{"compound": "niobium tungsten molybdenum sulfide NbWMo2S8", "space_group": "P-6m2", "system": "under 1.5 GPa pressure", "method": "r²SCAN+rVV10+SOC", "mean density of states in a window of roughly ±0.4 eV centred on EF [states/eV per atom]": 0.181}
{"compound": "LiMg14Hf", "space_group": "Amm2", "method": "r2SCAN", "V/N [A^3/atom]": 22.2}
{"compound": "rubidium tin bromide RbSnBr3", "space_group": "Pm-3m", "system": "(111) biaxial strain, ε = +0.5%", "method": "PBE", "lowest optical phonon frequency at Γ (imaginary shown as negative) [cm^-1]": -30.35}
{"compound": "silver copper manganese antimonide AgCuMn2Sb2", "space_group": "P-4m2", "method": "PBEsol", "mean density of states in a window of roughly ±0.2 eV centred on EF [states/eV per atom]": 0.545, "largest on-site spin moment [μB]": 3.522}
{"compound": "W3MoS4Se4", "space_group": "P3m1", "system": "uniaxial [1-100] strain of -2.4%", "method": "GFN1-xTB (tight binding)", "hole eff. mass (directional harmonic avg.) [mₑ]": 1.559}
{"compound": "LiIn5Te8", "space_group": "C2", "method": "PET-OMat-S+D3(BJ) (machine-learned potential)", "isotropic shear modulus μ (Hill approximation) [GPa]": 13.48, "VRH-averaged elastic modulus E [GPa]": 34.33}
{"compound": "Mn", "space_group": "Im-3m", "method": "PBE", "remark": "not the ground state", "bulk modulus B [GPa]": 246, "expt.": "Mn (I-43m): bulk modulus 131 GPa (powder, X-ray diffraction in a diamond anvil cell to 42 GPa)"}
{"compound": "InAl2As2Sb", "space_group": "Imm2", "system": "uniaxial [001] strain of -2%", "method": "MACE-MPA-0 (machine-learned potential)", "E_strained − E_unstrained [meV per atom]": 1.486, "uniaxial normal stress (compression negative) [GPa]": -0.850}